SevenNet-0 (machine-learned potential) run on Sr2CaRuSe6 (space group I4/m) (remark: without LO-TO splitting) finished: highest phonon wavenumber at q = 0 (without LO–TO splitting) = 211 cm^-1
vdW-DF-cx run on FeGaPb (space group F-43m) (remark: not the ground state; without LO-TO splitting) finished: highest phonon wavenumber at q = 0 (without LO–TO splitting) = 156 cm^-1
r²SCAN run on NbAuAl2 (space group P4/mmm) (remark: without LO-TO splitting) finished: highest phonon wavenumber at q = 0 (without LO–TO splitting) = 328 cm^-1
SevenNet-l3i5+D3(BJ) (machine-learned potential) run on AsOF (space group P-1), P = 4 GPa (remark: without LO-TO splitting) finished: highest phonon wavenumber at q = 0 (without LO–TO splitting) = 693 cm^-1
HSE run on HgZn4Te5 (space group I-4m2), +3.6% shear strain between [100] and [001] (remark: without LO-TO splitting) finished: highest phonon wavenumber at q = 0 (without LO–TO splitting) = 195 cm^-1
GGA-PBEsol run on Bi2ScAlO6 (space group R-3) (remark: without LO-TO splitting) finished: highest phonon wavenumber at q = 0 (without LO–TO splitting) = 686 cm^-1
SevenNet-l3i5 (machine-learned potential) run on La2PtGa (space group Amm2) (remark: without LO-TO splitting) finished: highest phonon wavenumber at q = 0 (without LO–TO splitting) = 138 cm^-1
PET-OMat-S+D3(BJ) (machine-learned potential) run on Hf2ZrS2Se4 (space group C2/m), -3% biaxial strain in the (001) plane (remark: without LO-TO splitting) finished: highest phonon wavenumber at q = 0 (without LO–TO splitting) = 317 cm^-1
PET-MAD-S 1.6 (machine-learned potential) run on CsCdTlCl6 (space group P312) (remark: without LO-TO splitting) finished: highest phonon wavenumber at q = 0 (without LO–TO splitting) = 236 cm^-1
GGA-PBEsol run on PbZnS2 (space group R-3m) (remark: without LO-TO splitting) finished: highest phonon wavenumber at q = 0 (without LO–TO splitting) = 269 cm^-1
rigid-ion Morse (force field) run on ramsdellite-type titanium dioxide (remark: without LO-TO splitting) finished: highest phonon wavenumber at q = 0 (without LO–TO splitting) = 875 cm^-1; vs experimental value: TiO2 (P42/mnm): highest zone-centre phonon = 828 cm⁻¹ (300 K, polarised Raman)
r²SCAN run on ScAlTa2O8 (space group P2/m) (remark: without LO-TO splitting) finished: highest phonon wavenumber at q = 0 (without LO–TO splitting) = 844 cm^-1
PET-MAD-S 1.6 (machine-learned potential) run on Pb3MgSe2Te2 (space group R3m) (remark: without LO-TO splitting) finished: highest phonon wavenumber at q = 0 (without LO–TO splitting) = 220 cm^-1
GGA-PBEsol run on Sr2Mn3As2O2 (space group I-4m2) (remark: without LO-TO splitting) finished: highest phonon wavenumber at q = 0 (without LO–TO splitting) = 474 cm^-1
r²SCAN run on HfTi3Zr4N2 (space group Fmmm) (remark: without LO-TO splitting) finished: highest phonon wavenumber at q = 0 (without LO–TO splitting) = 527 cm^-1
r²SCAN run on La2S3 (space group C2/m) (remark: without LO-TO splitting) finished: highest phonon wavenumber at q = 0 (without LO–TO splitting) = 269 cm^-1
r²SCAN run on In2CuO4 (space group P4/ncc) (remark: not the ground state; without LO-TO splitting) finished: highest phonon wavenumber at q = 0 (without LO–TO splitting) = 603 cm^-1
PET-OMat-S+D3(BJ) (machine-learned potential) run on Cu2ZnTiS2Se2 (space group Fmm2) (remark: without LO-TO splitting) finished: highest phonon wavenumber at q = 0 (without LO–TO splitting) = 405 cm^-1
GGA-PBEsol run on Cs2LiGaF6 (space group Fm-3m) (remark: without LO-TO splitting) finished: highest phonon wavenumber at q = 0 (without LO–TO splitting) = 463 cm^-1
GGA-PBEsol run on Sc2Pd3In2 (space group R-3m) (remark: without LO-TO splitting) finished: highest phonon wavenumber at q = 0 (without LO–TO splitting) = 228 cm^-1
HSE12s run on CaCu (space group Pm-3m) (remark: without LO-TO splitting) finished: highest phonon wavenumber at q = 0 (without LO–TO splitting) = 148 cm^-1
PET-OMAD-S (machine-learned potential) run on KNa2P (space group Pmmn) (remark: without LO-TO splitting) finished: highest phonon wavenumber at q = 0 (without LO–TO splitting) = 230 cm^-1
GGA-PBEsol run on Na2Cs (space group P6_3/mmc) (remark: without LO-TO splitting) finished: highest phonon wavenumber at q = 0 (without LO–TO splitting) = 116 cm^-1
HSE run on NbTe (niobium monotelluride) (space group P-6m2) (remark: without LO-TO splitting) finished: highest phonon wavenumber at q = 0 (without LO–TO splitting) = 244 cm^-1